{"formula": "wurtzite indium phosphide", "sg": "P63mc", "lab value": "InP (P63mc): band gap = 1.42 eV (nanostructure, 300 K, photoluminescence)", "xc": "HSE06 hybrid DFT", "calculated lowest direct band-gap energy E_dir [eV]": 1.101}
{"formula": "Hf3TiO8", "sg": "P-4m2", "xc": "optB88-vdW", "calculated lowest direct band-gap energy E_dir [eV]": 2.374}
{"formula": "anatase-type zirconia", "case": "(001) in-plane biaxial strain of -1.5%", "lab value": "unstrained ZrO2 (monoclinic, P21/c): smallest direct gap = 5.3 eV (electron energy loss spectroscopy)", "xc": "GW (G₀W₀@PBE)", "calculated lowest direct band-gap energy E_dir [eV]": 6.080}
{"formula": "HfWO5 (hafnium tungsten oxide)", "sg": "I4mm", "case": "at 20 GPa", "xc": "optB88-vdW", "calculated lowest direct band-gap energy E_dir [eV]": 1.457}
{"formula": "ordered Cd0.25Zn0.75S", "sg": "P3m1", "case": "(0001) in-plane biaxial strain of -1.5%", "lab value": "Cd0.25Zn0.75S (alloy, P63mc): band gap = 3.2 eV (film, optical absorption)", "xc": "PBE0@PBE", "calculated lowest direct band-gap energy E_dir [eV]": 3.212}
{"formula": "K4CdP2", "sg": "R-3m", "case": "+1.6% uniaxial strain along [11-20]", "xc": "MS2", "calculated lowest direct band-gap energy E_dir [eV]": 1.219}
{"formula": "In4Ga2P3As3", "sg": "Cm", "xc": "DFT (PBEsol)", "calculated lowest direct band-gap energy E_dir [eV]": 0.171}
{"formula": "Al6PAs3Sb2", "sg": "Pmm2", "xc": "r²SCAN+rVV10", "calculated lowest direct band-gap energy E_dir [eV]": 1.078}
{"formula": "ordered Li0.5Na0.5Cl0.5Br0.5", "sg": "R3m", "case": "(0001) in-plane biaxial strain of -3%", "xc": "PBE0@PBE", "calculated lowest direct band-gap energy E_dir [eV]": 6.329}
{"formula": "SnGeSi10", "sg": "Cm", "xc": "PBE0@PBE", "calculated lowest direct band-gap energy E_dir [eV]": 1.677}
{"formula": "ordered Hf0.75Zr0.25S2", "sg": "P-4m2", "xc": "HSE06 hybrid DFT", "calculated lowest direct band-gap energy E_dir [eV]": 1.564}
{"formula": "HfSi5N8", "sg": "Pm", "case": "(001) in-plane biaxial strain of +3.6%", "xc": "HSE06@PBE", "calculated lowest direct band-gap energy E_dir [eV]": 4.507}
{"formula": "hafnium silicate", "sg": "Ima2", "xc": "DFT (PBE)", "calculated lowest direct band-gap energy E_dir [eV]": 4.492}
{"formula": "BaPbTi2O6 (barium lead titanium oxide)", "sg": "Amm2", "case": "lattice fixed to that of BaPbSn2O6", "xc": "HSE06 hybrid DFT", "calculated lowest direct band-gap energy E_dir [eV]": 4.097}
{"formula": "Pb2AsTaO6", "sg": "Amm2", "case": "-1% uniaxial strain along [001]", "xc": "DFT (PBEsol)", "calculated lowest direct band-gap energy E_dir [eV]": 1.311}
{"formula": "ordered Ge0.5Si0.5C", "sg": "P-6m2", "case": "(0001) in-plane biaxial strain of +1.5%", "xc": "r²SCAN+rVV10", "calculated lowest direct band-gap energy E_dir [eV]": 1.724}
{"formula": "LaAlH6 (lanthanum aluminum hydride)", "sg": "R-3m", "case": "(0001) in-plane biaxial strain of +1%, no out-of-plane cell relaxation", "xc": "GW (G₀W₀@PBE)", "calculated lowest direct band-gap energy E_dir [eV]": 4.632}
{"formula": "ordered W0.5Mo0.5Se2", "sg": "P-6m2", "case": "(0001) in-plane biaxial strain of +2%, no out-of-plane cell relaxation", "lab value": "unstrained W0.5Mo0.5Se2 (alloy, P63/mmc): smallest direct gap = 1.6 eV (80 K, reflectance)", "xc": "r²SCAN+D3(BJ)", "calculated lowest direct band-gap energy E_dir [eV]": 1.156}
{"formula": "ordered Cd0.5Hg0.5BeS2", "sg": "P3m1", "case": "under uniaxial strain of +1.5% in the [0001] direction, other dimensions fixed", "xc": "DFT (PBEsol)", "calculated lowest direct band-gap energy E_dir [eV]": 0.749}
{"formula": "LaCu3S3 (lanthanum copper sulfide)", "sg": "R-3", "xc": "DFT-LDA", "calculated lowest direct band-gap energy E_dir [eV]": 1.240}
{"formula": "Pb2TiSnO6 (lead titanium tin oxide)", "sg": "Amm2", "xc": "PBE0", "calculated lowest direct band-gap energy E_dir [eV]": 4.126}
{"formula": "BaPS3", "sg": "P21/c", "lab value": "band gap = 4.3 eV (powder, 295 K, UV-vis diffuse reflectance)", "xc": "DFT (PBE)", "calculated lowest direct band-gap energy E_dir [eV]": 3.107}
{"formula": "ordered PbZr0.5Ti0.5O3", "sg": "P4/mmm", "xc": "DFT (PBE)", "calculated lowest direct band-gap energy E_dir [eV]": 2.229}
{"formula": "Zn3InGaO6 (zinc indium gallium oxide)", "sg": "R3m", "xc": "DFT (PBE)", "calculated lowest direct band-gap energy E_dir [eV]": 0.403}